Calculations on orthorhombic silver(III) oxide (Ag$_{2}$O$_{3}$) [Fdd2] (uniaxial [001] strain of +2.4%, laterally clamped) with GGA-PBE yield an average nearest-neighbor distance of 2.005 Å, a shortest center-to-vertex distance in the Ag coordination polyhedron of 1.982 Å and a longest Ag–neighbour distance in the first coordination sphere of 2.081 Å.
With PBE+D3(BJ), we obtain for Hf3SnS8 [P-3m1] (+1% biaxial strain in the (0001) plane) an effective mass of electrons of 0.54 m_0.
With PET-MAD-S 1.6 (machine-learned potential), we obtain for monoclinic HfSiC$_{2}$ [Cm] a mean atomic volume of 12.0 Å³/atom.
With PET-OMat-S (machine-learned potential), we obtain for rhombohedral manganese(II) oxide (MnO) [R$\bar{3}$m] (under biaxial strain of -2% in the (0001) plane) (remark: doubtful) a strain energy E$_{s}$ of 7.561 meV per atom and a mean in-plane stress σ$_{∥}$ (positive = tensile) of -5.457 GPa.
With rVV10, we obtain for orthorhombic Lu$_{2}$ScNb [Pmm2] (remark: doubtful: it includes the strain energy of another functional's geometry) a ΔH$_{f}$ of 0.18 eV per atom.
Calculations on InGa3As2Sb2 [Amm2] with r²SCAN yield a length of lattice vector a of 4.241 Å, a lattice constant b of 8.530 Å, a c lattice constant of 12.06 Å, a theoretical density of 5.463 g cm⁻³, an average nearest-neighbor distance of 2.560 Å and a shortest center-to-vertex distance in the Sb coordination polyhedron of 2.601 Å.
With SevenNet-l3i5 (machine-learned potential), we obtain for tetragonal AuGaTe$_{2}$ [P4/nmm] a mean atomic volume of 25.4 Å³/atom.
With r²SCAN0, we obtain for rhombohedral SrSnHfZrO$_{6}$ [R3m] (under biaxial strain of -1.5% in the (0001) plane) a calculated VBM–CBM gap of 5.36 eV.
Calculations on SrNbO3 [Imma] (on the lattice of SrZrO3) with GGA-PBE yield a DOS near E$_{F}$ (about ±0.2 eV) of 0.283 states/eV per atom.
With GGA-PBEsol, we obtain for ScAlO3 [R3c] (remark: doubtful) an effective mass of electrons of 2.76 m_0.
With GGA-PBEsol, we obtain for CuSbTe2 [R-3m] a mean atomic volume of 24.6 Å³/atom.
With GGA-PBEsol, we obtain for tetragonal BaMnZn$_{2}$ [P4/mmm] (FM ordering) a ΔH$_{f}$ of 0.16 eV per atom.
With DFT-LDA, we obtain for orthorhombic hafnium monosilicide (HfSi) [Cmmm] a mean atomic volume of 16.6 Å³/atom. In experiments on HfSi (Pnma), the volume is 16.97 Å³/atom (diffraction).
With HSE06@PBE, we obtain for tetragonal Pb$_{2}$ZnF$_{6}$ [I4/mmm] (at 7.5 gigapascals) a calculated minimum vertical band gap of 6.177 eV.
Calculations on YGaN2 [Pmc21] with GGA-PBEsol yield an orientationally averaged effective hole mass (harmonic average) of 1.021 m_0.
With GGA-PBE, we obtain for rhombohedral AlSc$_{3}$O$_{6}$ [R3] (-3% [0001] uniaxial strain) a mean atomic volume of 10.9 Å³/atom.
With revPBE, we obtain for B2 TaRu a calculated VBM–CBM gap of 0.00 eV.
With RPBE, we obtain for monoclinic SnCrO$_{5}$ [Pm] (remark: doubtful: it includes the strain energy of another functional's geometry) a ΔH$_{f}$ of -1.16 eV per atom.
With HSE06@PBE, we obtain for cubic GeSi$_{7}$ [P$\bar{4}$3m] (uniaxial [111] strain of +2%, laterally clamped) a calculated VBM–CBM gap of 0.92 eV.
Calculations on triclinic Te$_{5}$Se$_{7}$ [P1] (under biaxial strain of +2% in the (001) plane) with r²SCAN+D3(BJ) yield a mean atomic volume of 30.3 Å³/atom.
With GGA-PBE, we obtain for WC-type niobium nitride [P$\bar{6}$m2] (at 5 gigapascals) a lowest zone-centre optic mode frequency (negative when imaginary) of 519.0 cm^-1.
With GGA-PBEsol, we obtain for titanium dioxide-II [Pbcn] a theoretical density of 4.348 g cm⁻³, an average nearest-neighbor distance of 1.871 Å, a length of lattice vector a of 4.541 Å, a lattice constant b of 5.498 Å, a c lattice constant of 4.886 Å and a mean Ti-site bond distance (CN = 6) of 1.968 Å. When it is measured, the density is 4350 kg/m³, or 4.35 g/cm³ (α-PbO2 type, theoretical density from unit cell) and a = 4.531, b = 5.501, c = 4.906 Å (powder, on the paper's own axes).
With GGA-PBEsol, we obtain for eskolaite (chromia) (under biaxial strain of -3% in the (0001) plane) a length of lattice vector a of 4.708 Å, a c lattice constant of 14.19 Å, a theoretical density of 5.558 g cm⁻³, an average nearest-neighbor distance of 1.922 Å, a shortest center-to-vertex distance in the Cr coordination polyhedron of 1.922 Å and a longest Cr–neighbour distance in the first coordination sphere of 1.991 Å. Experiment gives unstrained Cr2O3 (R-3c) a density of 5.21 g/cm³ (specific gravity). Experiment gives unstrained Cr2O3 (hexagonal, R-3c) a = 4.954, c = 13.584 Å.
Calculations on a 2D slab of tungsten disulfide (WS$_{2}$) (in-plane strain: -1.5%, biaxial) with PET-OMAD-S (machine-learned potential) (remark: without LO-TO splitting) yield a maximum zone-center phonon frequency (no LO-TO splitting) of 434 cm^-1.